Computed values

- CaAuZn3 (space group Cmcm): PBEsol cell volume per atom 19 Å3/atom
- monoclinic AlB$_{2}$N$_{3}$ (space group Pm), carbon substituting for nitrogen (site 4 of 6), 1/36 substitution: PBEsol (remark: doubtful: the cell isn't fully relaxed) ΔE$_{sub}$ 3.8 eV
- tetragonal NbW$_{4}$Si$_{10}$ (space group I4/mmm): MACE-MPA-0 (machine-learned potential) elastic modulus C$_{44}$ 173.1 GPa, Poisson's ratio (Hill) 0.237
- Ag2F5 (space group C2/c): SevenNet-0 (machine-learned potential) cell volume per atom 16 Å3/atom [experiment: Ag2F5 (P-1): volume = 13.96 Å³/atom (diffraction)]